Computed values

formula	symmetry	system	method	remark	result	measured
MAX-phase Zr2InN	-	-	PET-OMat-S (machine-learned potential)	-	volume per atom 17.7 A^3/atom	-
hexagonal Ga2S3	-	-	HSE06 hybrid DFT	-	calculated Eg 2.97 eV	Ga2S3 (monoclinic, Cc): band gap 3.05 eV (single crystal, 300 K, thermoreflectance)
Sc-Mn-Co compound Sc2MnCo3	P-3m1, trigonal	-	r2SCAN meta-GGA	-	E_f -0.26 eV/atom	-
B2NSb	-	2D form, biaxial in-plane strain ε = +0.75%	DFT (PBEsol)	without LO-TO splitting	maximum zone-center phonon frequency (no LO-TO splitting) 1106 cm-1	-
Mo-Ni-Al compound Mo5Ni6Al	Immm, orthorhombic	keeping the Fe5Ni6Al lattice	DFT (PBEsol)	-	calculated Eg 0.00 eV	-
C16H8Br2P2O2	P21/c, monoclinic	-	r²SCAN+rVV10	doubtful: the cells may differ in a second way, such as a distortion that only some of them made, so their differences needn't come from the stated change	direction-averaged hole mass mh (harmonic mean) 0.552 mₑ	-
Ca2HgO2I2	C2/m, monoclinic	-	r²SCANh	-	calculated Eg (direct) 3.746 eV; optical transition energy (median) 7.316 eV	-
Zr-Fe-Rh-Ga compound ZrFeRhGa	F-43m, cubic	-	MACE-MPA-0 (machine-learned potential)	-	lowest q = 0 optical phonon frequency ν_opt (minus sign if imaginary) 156.4 cm-1	-
C3HClTe3	P21/c	at 4 GPa	DFT-LDA	-	direction-averaged hole mass mh (harmonic mean) 1.073 mₑ	-
Hf-Mn-Cu compound Hf4MnCu	P4/mmm, tetragonal	uniaxial [100] strain of -0.5%	DFT (PBEsol)	-	magnetization M 0.07 μ_B/atom	-
CaTiF6	Fm-3m	+2% biaxial strain in the (001) plane	WC	doubtful: the result may have an error that comes from the set-up or the analysis	electron band mass 4.52 mₑ	-
ordered AlTe0.5Se0.5	-	2D form	r2SCAN meta-GGA	-	nearest-neighbor distance averaged over all atoms 2.553 angstrom; geometric thickness (center to center of the outermost atoms) 4.967 angstrom; a 3.929 angstrom; ⟨dNN⟩ (Al site, 4-fold coordination) 2.569 angstrom	-